DFT results

- NaCl-type calcium telluride, at 0.5 GPa: DFT-r2SCAN volume 32.1 Å³/atom; vs experimental value: CaTe (Fm-3m) at ambient pressure: volume 31.93 Å³/atom (diffraction)
- B2AsSb (space group P-4m2): PBEsol on HSE06 bands + SOC (remark: doubtful) hole mobility at 300 K (along c) 2821 cm²/(V s), hole mobility at 300 K (in the strained plane, on average) 2789 cm²/(V s), hole mobility at 300 K (normal to the strained plane) 2756 cm²/(V s)
- 3C-silicon carbide, -1.2% uniaxial strain along [110]: DFT-PBE mean electron effective mass 0.29 m_e; vs experimental value: unstrained SiC (zincblende, F-43m): electron mass 0.31 m_e
- Cu2O (space group Pn-3m): DFT-r2SCAN volume 12.9 Å³/atom; vs experimental value: volume 12.96 Å³/atom (diffraction)
- ordered Ge0.5Si0.5O2 (space group I-4): DFT-r2SCAN mean electron effective mass 0.54 m_e
- Co6WTa (space group P-6m2): DFT-PBE volume 11.7 Å³/atom
- CuIr3 (space group Pm-3m): DFT-r2SCAN density 19.25 g/cm³, mean distance to the nearest neighbour 2.693 Å, lattice constant a 3.808 Å, mean distance from Ir to its 12 nearest neighbours 2.693 Å, mean distance from Cu to its 12 nearest neighbours 2.693 Å
- rock-salt hafnium carbide, -1% biaxial strain in the (001) plane: PBEsol+SOC volume 12.0 Å³/atom
- cubic strontium fluoride, -3.6% biaxial strain in the (001) plane: PBE+D3(BJ) theoretical band gap 6.97 eV
- aluminum nitride (AlN), -2% biaxial strain in the (0001) plane: DFT-PBEsol lattice constant a 3.051 Å, lattice constant c 5.039 Å, density 3.352 g/cm³, mean distance to the nearest neighbour 1.869 Å, shortest distance from Al to its first shell of neighbours 1.869 Å, longest distance from Al to its first shell of neighbours 1.895 Å; vs experimental value: unstrained AlN (hexagonal, P63mc): density 3.26 g/cm³ (theoretical); unstrained AlN (wurtzite, P63mc): a = 3.112, c = 4.982 Å
- NbZr2TiN4 (space group P-6m2): DFT-PBEsol density 7.286 g/cm³, mean distance to the nearest neighbour 2.188 Å, lattice constant a 3.047 Å, lattice constant c 10.75 Å, mean distance from the Ti site to its 6 nearest neighbours 2.156 Å
- NiZrGe (space group F-43m), on the lattice of TiNiGe: DFT-PBE theoretical smallest direct gap 0.954 eV
- zinc silicon nitride (ZnSiN2) (space group R-3m): SevenNet-l3i5 (machine-learned potential) lowest optical phonon at the zone centre (negative if imaginary) -57.77 cm⁻¹
- YRu2Ge2 (space group I4/mmm): DFT (LDA) density of states within about 0.2 eV of the Fermi level 0.554 states/eV per atom
- vacancy-ordered double perovskite rubidium hexachlorostannate (space group Fm-3m), at 2 GPa: HSE06@PBE theoretical band gap 3.71 eV; vs experimental value: Rb2SnCl6 (Fm-3m) at ambient pressure: optical gap 4.42 eV (powder, diffuse reflectance)
- SnIn2Au (space group P-6m2), on the lattice of AuAg2Sn: DFT-PBEsol (remark: doubtful) mean Fermi velocity 11.03 10⁵ m/s
- CuRuWTi (space group P4mm): PET-OMAD-S (machine-learned potential) shear modulus (Hill average) 75.47 GPa, Young's modulus (Hill average) 202.3 GPa, elastic constant C11 265.5 GPa, elastic constant C12 215.0 GPa, elastic constant C13 168.5 GPa, elastic constant C33 268.7 GPa
- PdIn (space group Pm-3m): DFT-r2SCAN theoretical band gap 0.00 eV; vs experimental value: band gap 0 eV (B2, a metal, no gap)
- WIr2Ag (space group P4/mmm): DFT-r2SCAN elastic Debye temperature 312.7 K
- NbCu (space group P63/mmc): r2SCAN+SOC (remark: doubtful) density of states within about 0.2 eV of the Fermi level 0.521 states/eV per atom, mean Fermi velocity 2.962 10⁵ m/s
- gallium arsenide (GaAs), -1.2% uniaxial strain along [110]: DFT (LDA) volume 22.1 Å³/atom; vs experimental value: unstrained GaAs (F-43m): volume 22.59 Å³/atom (diffraction)
- ZnBeS2 (space group P3m1): HSE06@PBE theoretical band gap 4.22 eV
- Al2BAs3 (space group I-4m2), on the lattice of Al2BP3: DFT-PBEsol mean distance to the nearest neighbour 2.201 Å, mean distance from the As site to its 4 nearest neighbours 2.243 Å
- CuAu-ordered Ga0.5Al0.5N: SCAN volume 10.8 Å³/atom
- ordered Ge0.75Si0.25 (space group P3m1): DFT-r2SCAN lattice constant a 3.948 Å, lattice constant c 6.522 Å, density 4.638 g/cm³, mean distance to the nearest neighbour 2.418 Å, shortest distance from Ge to its first shell of neighbours 2.412 Å, longest distance from Ge to its first shell of neighbours 2.467 Å
- wurtzite BeO (space group P63mc): DFT-PBEsol lowest optical phonon at the zone centre (negative if imaginary) 323.7 cm⁻¹, mean lattice thermal conductivity at 300 K 367.5 W/(m K), lattice thermal conductivity across the c axis at 300 K 368.4 W/(m K), lattice thermal conductivity along the c axis at 300 K 365.8 W/(m K), mean lattice thermal conductivity at 300 K with a single isotope of each element 375.4 W/(m K); vs experimental value: thermal conductivity 2.5 W/(cm K) (approximate), thermal conductivity 370 W/(m K) (bromellite, in the basal plane), thermal conductivity 209 W/(m K) (311 K)
- Al2NbTi (space group I-4m2): SevenNet-0 (machine-learned potential) volume 16.7 Å³/atom
- NbZrHf2N4 (space group I-4m2): DFT-r2SCAN lowest optical phonon at the zone centre (negative if imaginary) 86.39 cm⁻¹
- PtRb2C2 (space group P-3m1), +1.5% biaxial strain in the (0001) plane: DFT-PBEsol (remark: without LO-TO splitting) highest zone-center phonon frequency 1785 cm-1; vs experimental value: unstrained PtRb2C2 (P-3m1): highest zone-centre phonon 1833 cm⁻¹ (powder, Raman)
- ordered Mg0.5Zn0.5O (space group P3m1), +0.75% biaxial strain in the (0001) plane: rigid-ion Morse (force field) energy relative to the unstrained cell 0.600 meV/atom, mean in-plane stress, positive in tension 1.040 GPa
- SnCoNb half-Heusler: HSEsol theoretical smallest direct gap 1.701 eV
- InW3 (space group Fm-3m): PW91 theoretical band gap 0.00 eV